Computed values

A Se atom occupying an O lattice site (Se_{O}) (site 3 of 5) in monoclinic HfO7Sc2Si [No. 8] (doped with 14.3% selenium) was studied in DFT-HSE06, where its calculated largest energy gap near the Fermi level equals 4.507 eV and its calculated energy gap between occupied and unoccupied states equals 4.507 eV.
Within r²SCAN+rVV10, a Sc atom occupying a Te lattice site (Sc_{Te}) (3-fold site) in tetragonal digallium pentatelluride [No. 87] (1 of 20 replaced) is found to have a calculated largest energy gap near the Fermi level of 0.359 eV and a calculated energy gap between occupied and unoccupied states of 0.359 eV. In the lab, Ga2Te5 (I4/m) shows a smallest direct gap of 1.36 eV (film, optical absorption corrected for scattering).
Within r²SCAN+D3(BJ), monoclinic ordered MoSe1.25Te0.75 [No. 6] is found to have a calculated largest energy gap near the Fermi level of 0.842 eV and a calculated energy gap between occupied and unoccupied states of 0.842 eV.
Within DFT-HSE06, a 2D sheet of HfSSe3Ti is found to have a calculated largest energy gap near the Fermi level of 0.671 eV and a calculated energy gap between occupied and unoccupied states of 0.671 eV.
An O atom occupying a F lattice site (O_{F}) (site 1 of 2) in rhombohedral F6Rb3Sb [No. 146] (1 of 24 replaced) was studied in HISS (remark: doubtful), where its calculated largest energy gap near the Fermi level equals 2.123 eV.
Within DFT-HSE06, a Sb atom occupying a S lattice site (Sb_{S}) (site 3 of 8) in trigonal HgMg2S8Zn5 [No. 156] (1 of 24 replaced) is found to have a calculated largest energy gap near the Fermi level of 1.804 eV and a calculated energy gap between occupied and unoccupied states of 0.000 eV.
Within OFR2, a Ge atom occupying a B lattice site (Ge_{B}) in orthorhombic AlBNP [No. 26] (1 of 8 replaced) is found to have a calculated largest energy gap near the Fermi level of 0.658 eV and a calculated energy gap between occupied and unoccupied states of 0.000 eV.
Within DFT-HSE06, a Sn atom occupying a Nb lattice site (Sn_{Nb}) in high-temperature tetragonal niobium oxyphosphate (1 of 4 replaced) is found to have a calculated largest energy gap near the Fermi level of 3.290 eV, a calculated energy gap between occupied and unoccupied states of 1.471 eV, a total magnetization of the cell of 1 μB and a maximum spin magnetic moment on a single atom of 0.745 μB.
A neutral S monovacancy (V_{S}) in trigonal CsCu3S2 [No. 164] (36-atom supercell) was studied in DFT-HSE06, where its calculated largest energy gap near the Fermi level equals 2.753 eV and its calculated energy gap between occupied and unoccupied states equals 2.753 eV.
Within DD-r²SCANH, W substituting for Ge (site 2 of 3) in CaGe2O5 [P-1] (1 in 12) (remark: doubtful) is found to have a calculated largest energy gap near the Fermi level of 3.043 eV.
Within Hartree-Fock, Cs substituting for Ba (site 3 of 3) in Ba4Nb2O9 [P63/m] (1 in 8) (remark: doubtful) is found to have a calculated largest energy gap near the Fermi level of 6.750 eV.
Within M05-2X, rhombohedral cesium strontium fluoride [No. 167] is found to have a calculated largest energy gap near the Fermi level of 11.95 eV and a calculated energy gap between occupied and unoccupied states of 11.95 eV.
A neutral O monovacancy (V_{O}) (3-fold site) in trigonal potassium indium tungstate [No. 164] (36-atom supercell) was studied in CAM-B3LYP, where its calculated largest energy gap near the Fermi level equals 7.474 eV and its calculated energy gap between occupied and unoccupied states equals 7.474 eV.
A neutral As monovacancy (V_{As}) in orthorhombic ordered AlP0.75As0.25 [No. 38] (32-atom supercell) was studied in B3PW91, where its calculated largest energy gap near the Fermi level equals 1.273 eV.
Neutral interstitial Li (Li_{i}) in monoclinic N4Si2Sn [No. 9] (28-atom supercell) was studied in DFT-HSE06, where its calculated largest energy gap near the Fermi level equals 2.376 eV and its calculated energy gap between occupied and unoccupied states equals 0.000 eV.
An Au atom occupying a Mg lattice site (Au_{Mg}) in orthorhombic MgO8Si2Zn3 [No. 44] (1 of 4 replaced) was studied in DD-r²SCANH, where its calculated largest energy gap near the Fermi level equals 2.723 eV, its calculated energy gap between occupied and unoccupied states equals 2.517 eV, its total magnetization of the cell equals 1 μB and its maximum spin magnetic moment on a single atom equals 0.459 μB.